With hybrid DFT (HSE06), we obtain for La2CSe (space group R-3m) a formation energy from the elements of -1.16 eV per atom.
With r2SCANh, we obtain for YBi24Ga7O48 (space group Cm) (remark: with spin-orbit coupling) an energy relative to competing phases of 98 meV/atom.
Calculations on Zr2O (space group P312) with r2SCAN+rVV10 yield a magnetic moment per atom of 0.00 μ_B/atom.
Calculations on Ca4PtZn3 (space group Pmm2) with DFT (r2SCAN) yield a volume per atom of 25.2 Å3/atom.
With DFT (r2SCAN), we obtain for a (11-2)-oriented surface of La13Ga2 (space group P-1) a vacuum work function of 3.08 eV.
Calculations on monoclinic NbTe2 (space group C2/m) (scheme: MBD-FI, parts: layers) with HSE06 without dispersion (on r2SCAN+D4's structures) yield an exfoliation energy per unit area from dispersion-uncorrected HSE06 of 6.3 meV/Å².
With band alignment in G0W0 (on r2SCAN's bands), we obtain for a (312)-oriented surface of ordered Mg0.2Zn0.8Te (space group I-4) (atoms: as cut) an E_vac − E_VBM at the G0W0 level of 5.98 eV and a G0W0 electron affinity of 3.14 eV.
With hybrid DFT (HSE06), we obtain for MgCd7O8 (space group P3m1) a volume per atom of 15.7 Å3/atom.
With DFT (r2SCAN), we obtain for Ag8Cu8Hg7CoGe8S32 (space group I-4) a bulk modulus B of 69 GPa.
With r2SCAN with independent particles and HSE06's gap, we obtain for Rb4ZrTe4 (space group P4_2/nmc) (gap: HSE06, wavelength: 589, thickness: 500) a difference in optical absorption threshold between polarizations of 0.04 eV, an absorption coefficient at 589 nm of 0.00 per μm, a theoretical maximum solar cell efficiency for a film 500 nm thick of 3.1 %, a high-frequency dielectric constant ε∞ in the independent-particle approximation of 4.34 and an Abbe value of 6.8.
Measurements on Co2MnGe (Fm-3m) find a formation enthalpy of -0.3275 eV/atom (powder, 298 K, high-temperature direct synthesis calorimetry). Calculations on Co2MnGe (space group P4/mmm) with DFT (r2SCAN) yield a formation energy from the elements of -0.20 eV per atom.
Calculations on NaGaGeS4 (space group P21/c) with r2SCAN+rVV10 yield a calculated density of 2.87 g/cc, an energy relative to competing phases of 28 meV/atom and a cohesion energy of 3.75 eV per atom.